SrCdO2 (No. 152) (cell parameters taken from SrZnO2) was studied in GGA-PBEsol (remark: without LO-TO splitting), where its ω_max(Γ) equals 665 cm-1. GaAlB2P4 (No. 38) ((001) biaxial strain, ε = -2%) was studied in PET-MAD-S 1.6 (machine-learned potential) (remark: without LO-TO splitting), where its ω_max(Γ) equals 706 cm-1. Sc2IrCu (No. 225) ((110) biaxial strain, ε = +1.6%) was studied in MACE-MPA-0 (machine-learned potential) (remark: without LO-TO splitting), where its ω_max(Γ) equals 209 cm-1. Within GGA-PBEsol, ilmenite-type magnesium metagermanate (remark: without LO-TO splitting) is found to have an ω_max(Γ) of 686 cm-1. As measured, it has a highest zone-centre phonon of 722 cm⁻¹ (powder, Raman and infrared spectroscopy). Within HSE12, In2BC2 (I4/mmm) (remark: without LO-TO splitting) is found to have an ω_max(Γ) of 1514 cm-1. Within r²SCAN, Sr2HgO2Cl2 (C2/m) (-1% biaxial strain in the (001) plane) (remark: without LO-TO splitting) is found to have an ω_max(Γ) of 619 cm-1. TiAgB (No. 63) was studied in r²SCAN (remark: without LO-TO splitting), where its ω_max(Γ) equals 846 cm-1. Ca2SrZr2O7 (I4/mmm) was studied in r²SCAN+D3(BJ) (remark: without LO-TO splitting), where its ω_max(Γ) equals 758 cm-1. NiGe (nickel germanide) (No. 198) (cell parameters taken from NiSi) was studied in HSE (remark: without LO-TO splitting), where its ω_max(Γ) equals 320 cm-1. Within rVV10, ordered SrGa0.5Al0.5 (No. 160) (remark: doubtful: differences from other cells or methods may come from unequal k-meshes, smearings or other settings; without LO-TO splitting) is found to have an ω_max(Γ) of 301 cm-1. Within GGA-PBEsol, NbVC (I-42d) (remark: without LO-TO splitting) is found to have an ω_max(Γ) of 713 cm-1. Ti3Co (No. 71) was studied in r²SCAN (remark: without LO-TO splitting), where its ω_max(Γ) equals 310 cm-1. Within PET-OMat-S (machine-learned potential), Mn3Co4Si (No. 139) (remark: without LO-TO splitting) is found to have an ω_max(Γ) of 338 cm-1. Within r²SCAN, MgRuGe2O6 (No. 12) (remark: without LO-TO splitting) is found to have an ω_max(Γ) of 778 cm-1. Within PET-OMat-S (machine-learned potential), Ta7Mo (No. 65) ((010) biaxial strain, ε = -0.8%) (remark: without LO-TO splitting) is found to have an ω_max(Γ) of 189 cm-1. AgMg2GaSe4 (No. 121) was studied in r²SCAN (remark: without LO-TO splitting), where its ω_max(Γ) equals 282 cm-1. L21 TiCu2Al ((001) biaxial strain, ε = -1.6%) was studied in LDA (remark: without LO-TO splitting), where its ω_max(Γ) equals 311 cm-1. ordered Cd0.4Zn0.6Te (No. 119) (sheared by +3.6% between the [100] and [001] axes) was studied in GGA-PBEsol (remark: without LO-TO splitting), where its ω_max(Γ) equals 190 cm-1. CrIr5 (P-62m) was studied in HSE (remark: without LO-TO splitting), where its ω_max(Γ) equals 245 cm-1. Rb2YH5 (No. 107) was studied in GGA-PBEsol (remark: without LO-TO splitting), where its ω_max(Γ) equals 1310 cm-1. NaZrAsO5 (No. 15) was studied in SevenNet-0 (machine-learned potential) (remark: without LO-TO splitting), where its ω_max(Γ) equals 875 cm-1. BaSrCrTaO6 (No. 216) (at 6 GPa) was studied in r²SCAN (remark: not the ground state; without LO-TO splitting), where its ω_max(Γ) equals 862 cm-1. Within GGA-PBEsol, Li2MgZnN2 (R3m) (+4.5% shear strain between [11-20] and [1-100]) (remark: without LO-TO splitting) is found to have an ω_max(Γ) of 554 cm-1. Ir2CuZn (No. 99) (-1.5% strain applied along the [100] axis) was studied in HSE (remark: without LO-TO splitting), where its ω_max(Γ) equals 223 cm-1. rhombohedral potassium niobium oxide was studied in HSE (remark: without LO-TO splitting), where its ω_max(Γ) equals 617 cm-1. In experiments on it, the highest zone-centre phonon is 600 cm⁻¹ (A1(TO) frequency). Within r²SCAN, Gd3GaO (Pm-3m) (-3.6% uniaxial strain along [001]) (remark: not the ground state; without LO-TO splitting) is found to have an ω_max(Γ) of 435 cm-1. Nb2CSi (P63/mmc) was studied in r²SCAN (remark: without LO-TO splitting), where its ω_max(Γ) equals 599 cm-1. Within MACE-MPA-0+D3(BJ) (machine-learned potential), HfPt3S8 (P-3m1) (+3% biaxial strain in the (0001) plane) (remark: without LO-TO splitting) is found to have an ω_max(Γ) of 321 cm-1. Mg3Cu2In (No. 123) ((001) biaxial strain, ε = +0.75%) was studied in r²SCAN (remark: doubtful: the k-mesh, or the interpolation on it, may be too coarse; without LO-TO splitting), where its ω_max(Γ) equals 264 cm-1. Ga4AsPSb2 (No. 82) (+1% strain applied along the [100] axis) was studied in B3LYP (remark: without LO-TO splitting), where its ω_max(Γ) equals 319 cm-1. RuAu5 (Cmmm) was studied in PET-OMat-S (machine-learned potential) (remark: without LO-TO splitting), where its ω_max(Γ) equals 156 cm-1. Hf2S3Se (Pm) (-2.25% biaxial strain in the (100) plane, other dimensions held) was studied in PET-MAD-S 1.6+D3(BJ) (machine-learned potential) (remark: without LO-TO splitting), where its ω_max(Γ) equals 331 cm-1.